Cd2HgZnS4 in Cm by MACE-MPA-0 (machine-learned potential) → volume 23.3 Å³ per atom
YInN2 in R-3m by DFT-PBE (remark: without LO-TO splitting) → top optical phonon 528 cm⁻¹
zinc blende SiGe, +2.4% biaxial strain in the (110) plane by GW (G0W0 from PBEsol) → computed band gap 0.79 eV [expt.: Si0.5Ge0.5 (alloy, amorphous): optical gap 1.45 eV (film, hydrogenated a-Si,Ge:H, about 50 at.% Ge, glow discharge, Tauc plot)]
ZrWS4 in P2/m, at 1 GPa by rev-vdW-DF2 → volume 19.0 Å³ per atom
HfZr2S6 in P-3m1 by DFT (LDA) → volume 17.9 Å³ per atom
CaCN2 in R-3m, +2.4% uniaxial strain along [11-20], other dimensions held by HSE06@PBE → computed band gap 4.63 eV
PdTa2S5, atomically thin sheet by DFT-r2SCAN → electron affinity 5.46 eV
HfFe6Si6 in P6/mmm by DFT-PBE (remark: not the ground state) → density of states within about 0.4 eV of the Fermi level 0.832 states/eV per atom, spin polarisation near the Fermi level -42.34 %, largest spin moment on one atom 1.264 μB
Pt5Ni3 in Cmm2 by DFT-PBE → longest distance from Ni to its first shell of neighbours 2.845 Å
BiRuO3 in R3c, +1.6% biaxial strain in the (0001) plane by DFT-PBEsol → density of states within about 0.2 eV of the Fermi level 0.704 states/eV per atom
silica in Fddd by DFT-r2SCAN → computed smallest direct gap 6.308 eV [expt.: SiO2 (P42/mnm): optical gap 8.75 eV (single crystal, 290 K, optical absorption threshold)]
hafnium oxydifluoride in P4/mmm, at 3 GPa by DFT-PBE → computed band gap 3.67 eV
BaSrPbSnO6 in I-4 by DFT-PBEsol (remark: doubtful: it includes the strain energy of another functional's geometry) → energy of formation -2.03 eV per atom
LiMn2Te4 in Fd-3m, no spin by DFT-r2SCAN (remark: doubtful: it includes the strain energy of another functional's geometry) → energy relative to the ferromagnetic start 2134 meV per Mn atom
GdNi9Zn2 in R-3m by PBE+U → largest spin moment on one atom 6.920 μB
LiZr2S4 in C2/m, -3.6% biaxial strain in the (100) plane, other dimensions held by DFT-r2SCAN → density of states within about 0.2 eV of the Fermi level 0.281 states/eV per atom, energy relative to the unstrained cell 31.62 meV/atom, mean in-plane stress, positive in tension -7.341 GPa
bismuth sulfide, atomically thin sheet by PBEsol+D3 → electron affinity 5.29 eV
PbMnCl6 in Pmma, on the lattice of PbTiCl6 by rVV10 (remark: doubtful) → density of states within about 0.4 eV of the Fermi level 0.585 states/eV per atom, spin polarisation near the Fermi level 51.55 %
tetragonal silver(II) oxide by LAK → volume 14.3 Å³ per atom [expt.: volume 13.31 Å³/atom (diffraction)]
LaYGeI2 in R3m, +1% biaxial strain in the (0001) plane by PET-OMAD-S+D3(BJ) (machine-learned potential) → energy relative to the unstrained cell 1.135 meV/atom, mean in-plane stress, positive in tension 0.565 GPa
LiAgF4 in P2_1/c by DFT-PBEsol (remark: doubtful) → hole mass (harmonic mean over directions) 4.386 m_e
ZnS in P63mc, at 12 GPa by vdW-DF2 → computed band gap 3.32 eV [expt.: ZnS (4H, P63mc) at ambient pressure: band gap 3.85 eV]
CdZn3Te4 in Cm by DFT-PBEsol → hole mass (harmonic mean over directions) 0.175 m_e
Y2GeSiO7 in C2/m, -2% uniaxial strain along [100] by PET-OMAD-S (machine-learned potential) → volume 13.4 Å³ per atom
W2IrAg in Pmm2, at 12 GPa by DFT-PBEsol → density of states within about 0.2 eV of the Fermi level 0.642 states/eV per atom, mean Fermi velocity 3.986 10⁵ m/s
PbSi5C6 in P3m1 by PET-MAD-S 1.6 (machine-learned potential) → volume 11.6 Å³ per atom
VTi2ZrN4 in P2/m by WC → net moment 0.08 μB per atom
Si2AsP, atomically thin sheet by AM05 → computed band gap 1.78 eV
zinc-blende GaN in F-43m by PBE0 → computed smallest direct gap 3.368 eV [expt.: band gap 3.3 eV (cubic)]
SnSiO4 in C2/m by DFT-PBE → mean electron mass 0.30 electron masses
InGaN2 in P3m1, +1% uniaxial strain along [0001] by GW (G0W0 from PBE) → computed band gap 0.71 eV [expt.: In0.5Ga0.5N (alloy, wurtzite, P63mc): band gap 1.75 eV (film, 295 K, optical absorption)]
Ga3SbAs2 in P3m1 by DFT-PBEsol → energy of formation -0.22 eV per atom